Calculated properties

Crystal, Symmetry, System, Method, Remark, ω_max(Γ) [1/cm], experimental value
3R-MoS2, R3m, -1.5% uniaxial strain along [11-20], BEEF-vdW, without LO-TO splitting, 456, "unstrained MoS2 (P63/mmc): highest zone-centre phonon = 470 cm⁻¹ (300 K, infrared reflectivity)"
TaSbO5, P4/n, -, GGA-PBEsol, without LO-TO splitting, 884, -